- ilmenite-type zinc metatitanate [R-3]: OFR2 calculated widest gap near the Fermi level 3.117 eV, calculated gap between filled and empty levels 3.117 eV [measured: band gap 3.06 eV]
- Ruddlesden-Popper Ba2ZrO4 [I4/mmm], W substituting for Zr, 1 in 5: hybrid DFT (HSE06) calculated widest gap near the Fermi level 2.746 eV, calculated gap between filled and empty levels 1.101 eV, net spin moment of the cell 2 μB
- stannite-type Cu2CdGeTe4: evGW0@r2SCAN (remark: doubtful) calculated widest gap near the Fermi level 0.286 eV
- BaCo2P2O8 [R-3], neutral Co vacancy, 52-atom cell: r2SCAN+rVV10 (remark: doubtful: the cells may differ in a second way, such as a distortion that only some of them made, so their differences needn't come from the stated change) calculated widest gap near the Fermi level 0.847 eV
- cubic Cs2PoI6 [Fm-3m], substitutional Ta on the Po site, 1/4 substitution: hybrid DFT (HSE06) (remark: doubtful: the k-points may have missed a band edge, or a crossing of bands) calculated widest gap near the Fermi level 1.392 eV, calculated gap between filled and empty levels 1.392 eV
- triclinic bismuth orthoniobate [P-1], substitutional Hf on the Nb site (site 2 of 2), 1/4 substitution: DFT-PBEsol (remark: doubtful: the moment doesn't fit the electron count, so bands are partly filled on this k-mesh) calculated widest gap near the Fermi level 2.226 eV, calculated gap between filled and empty levels 0.000 eV [measured: undoped BiNbO4 (P-1): band gap 3.36 eV (powder, diffuse reflectance)]
- tetragonal BaGe2P2 [P4_2mc], substitutional Rb on the Ba site (14-fold site), 1/8 substitution: DFT (r2SCAN) calculated widest gap near the Fermi level 0.864 eV, calculated gap between filled and empty levels 0.000 eV
- 6H-Ba3CaRu2O9, neutral native Ru interstitial, 30 atoms per supercell: HISS (remark: not the ground state) calculated widest gap near the Fermi level 2.183 eV, calculated gap between filled and empty levels 2.183 eV, net spin moment of the cell 8 μB, largest spin moment on one atom 1.735 μB
- cubic monocalcium silicate perovskite [Pm-3m], substitutional Se on the O site, 1/24 substitution: DFT-PBEsol calculated widest gap near the Fermi level 2.372 eV, calculated gap between filled and empty levels 2.372 eV
- Sr2PdTeO6 [C2/m]: DFT-PBEsol calculated widest gap near the Fermi level 1.357 eV, calculated gap between filled and empty levels 1.357 eV
- monoclinic LaAgGeTe3 [P2_1/m]: hybrid DFT (HSE06) calculated widest gap near the Fermi level 1.485 eV, calculated gap between filled and empty levels 1.485 eV
- monoclinic ordered Cd0.25Hg0.25Zn0.5S [Pm], neutral Zn on the Cd site, 32 atoms per supercell: DFT (r2SCAN) calculated widest gap near the Fermi level 1.253 eV, calculated gap between filled and empty levels 1.253 eV